First-principles data

Crystal; Space group; Case; Functional; Volume [Å³ per atom]; experiment
PtPdEu₂Ge₆; No. 38; -; r²SCAN; 20.1; -
Ga₂Ca₅BaO₂; No. 139; -; SevenNet-l3i5 (machine-learned potential); 23.8; -
Ti₈Mo; No. 139; -; PBEsol; 16.4; -
GaIn₅P₅As; No. 156; +2% biaxial strain in the (11-20) plane; PBEsol; 25.6; -
Ag₂SiSe₃; No. 14; -; SevenNet-0 (machine-learned potential); 25.5; -
Mo₄Nb; No. 2; -; BEEF-vdW; 16.3; -
LaGeN₂F; No. 63; -2.4% uniaxial strain along [100]; PBEsol+D3; 14.9; -
Hg₂GeTe₄; No. 82; -; vdW-DF3-opt1; 32.3; -
Cu₄AuRh; No. 216; -; optB86b-vdW; 12.9; -
MgCd3Se2Te2; Cmm2; -; r²SCAN; 31.4; -
Sr2TaNbF14; Pm; +0.75% biaxial strain in the (001) plane; PBEsol; 13.2; -
Y2ZnIn; P4/mmm; +2.4% uniaxial strain along [001]; MACE-MPA-0 (machine-learned potential); 25.0; -
SnMgK₂Te₄; No. 121; -; WC; 32.9; -
VZrSe₄; No. 12; -; r2SCAN+rVV10; 23.1; -
PtAl; No. 123; -; PBEsol; 14.3; -
HfPtSi; P63mc; -; SCAN+rVV10; 16.3; HfPtSi (Pnma): volume = 15.91 Å³/atom (diffraction)
RbK2H2F; I4/mmm; +1.5% biaxial strain in the (001) plane; LDA; 20.4; -
VZrTi₂Ge₂; No. 115; -; r²SCAN; 16.8; -
BiSbTe₃; No. 11; -; r²SCAN; 36.8; -
Sn₅GeSi₃C; No. 8; at 0.5 GPa; HSE06; 24.6; -
WSi; P4/nmm; +1% uniaxial strain along [100]; PET-OMAD-S (machine-learned potential); 13.9; -
Sn₂YZn; No. 123; -; rVV10; 23.9; -
Cu3Au-type MgPt₃; -; -; PBEsol; 14.9; MgPt3 (P4/mmm): volume = 14.00 Å³/atom (diffraction)
W₃MoO₆; No. 146; -; r²SCAN; 10.5; -
Al₃Ni₂Rh; No. 164; -; vdW-DF3-opt1; 12.5; -
HgSn₂MgS₄; No. 10; -; PET-OMAD-S (machine-learned potential); 21.2; -
AuAg₂Pt₃Ca₃Sr₃; No. 5; -; PBEsol; 25.4; -
WSn; I4/mmm; -; LDA; 19.9; -
SrLa2Hg3; P4/mmm; -; HSEsol; 29.5; -
Li₂NaAs; No. 225; -; MS2; 16.2; -
InAl₂GaAsBi₃; No. 6; -; r²SCAN; 31.1; -
Zn₂AgY₃; No. 123; -; MACE-MPA-0 (machine-learned potential); 23.4; -